Calculated properties

Sr2Bi3 [Pnna], (001) surface, 9.9 Å film by DFT-HSE06 → density of states within about 0.2 eV of the Fermi level 0.379 states/eV per atom
Pt10PbGeP2 [I4/mmm] by PET-OMat-S (machine-learned potential) → shear modulus (Hill average) 31.12 GPa, Young's modulus (Hill average) 88.28 GPa, highest zone-centre vibration of the computed cell 336.0 cm⁻¹, Poisson's ratio (Hill average) 0.418, longitudinal speed of sound in a polycrystal 3.644 km/s, transverse speed of sound in a polycrystal 1.364 km/s
Zr3Pd4P2As2 [I-42m] by DFT-PBEsol → mean electron mass 0.47 electron masses
AlBN2 [R3m], (11-20) surface, 7.1 Å film by DFT-r2SCAN → ionization potential 5.00 eV
Mg3Y2Au4 [P-3m1], (0001) face, t_film = 9.5 Å by DFT-r2SCAN → surface energy 0.75 J/m²
IrPt4Pd3 [I4/mmm], (100) face, t_film = 5.8 Å by DFT-HSE06 → work function 5.44 eV
MgGa12 [Im-3] by PET-OMat-S (machine-learned potential) → volume 19.2 Å³ per atom
AlSb [F-43m] by optB88-vdW → bulk modulus 48 GPa [lab value: bulk modulus = 58.2 GPa]
RbKPt2O4 [Amm2], (010) face, t_film = 4.7 Å by DFT-r2SCAN → mean distance to the nearest neighbour 2.132 Å, distance between the film's outermost nuclei 2.985 Å, shortest distance between two atoms 1.961 Å
TaVMo2O11 [R3m], 2D slab, 2-layer stack by r2SCAN+rVV10 (remark: doubtful) → electron affinity 7.90 eV
NaRhS2 [P-3m1] by DFT-PBEsol → lowest optical phonon at the zone centre (negative if imaginary) 123.5 cm⁻¹
Ta2Ir2AlSb [I-42d], (110) face, t_film = 4.3 Å by r2SCAN+D3(BJ)-ATM → work function 4.39 eV
PbO2 [Pnma] by MS0 → density of states within about 0.4 eV of the Fermi level 0.625 states/eV per atom
MnCoSn4 [C2/m], Ni substitutional on Co, substituted fraction x = 1/4 by vdW-DF2 (remark: doubtful) → density of states within about 0.4 eV of the Fermi level 0.578 states/eV per atom, spin polarisation near the Fermi level 1.85 %, net spin moment of the cell 0.407 μB, largest spin moment on one atom 3.636 μB
ScSiSe3, Tl substitutional on Si in a sheet, substituted fraction x = 1/8 by HISS → ionization potential 6.53 eV
Mg3ZnIn2 [P4/mmm], neutral In vacancy defect, 24-atom host supercell by BLYP → density of states within about 0.4 eV of the Fermi level 0.401 states/eV per atom
Ca3Mg7In4 [P-1], Y substituting for Ca (18-fold site), 1 in 6 by DFT-r2SCAN → lattice constant a 4.778 Å, lattice constant b 8.899 Å, lattice constant c 9.279 Å, mean distance from the doped site to its 18 nearest neighbours 3.737 Å, change in volume per atom -1.500 %
Pd5Se2 [C2/c], (001) face, t_film = 8.2 Å by optB88-vdW → density of states within about 0.2 eV of the Fermi level 0.653 states/eV per atom
PtPd5 [P-6m2], (11-20) face, t_film = 6.8 Å by PET-OMAD-S (machine-learned potential) → surface energy 1.86 J/m²
BaCaZnAs2 [Cmc21], (110) face, t_film = 16.7 Å by TM → theoretical band gap 0.89 eV
Mg2HgZnTe4 [P3m1], (11-20) face, t_film = 6.7 Å by HSEsol → theoretical smallest direct gap 2.579 eV
MgAl2O4 [I41/amd], Au substitutional on Al, substituted fraction x = 1/8 by DFT-HSE06 → substitution energy 10.08 eV
Rh6PtGa [C2/m], neutral Pt vacancy defect, 32-atom cell, μi = μi(pure element) by DFT-PBEsol → defect formation energy 1.91 eV
La2Pd4Ge3Si [P-4m2] by HSE12s → density of states within about 0.4 eV of the Fermi level 0.431 states/eV per atom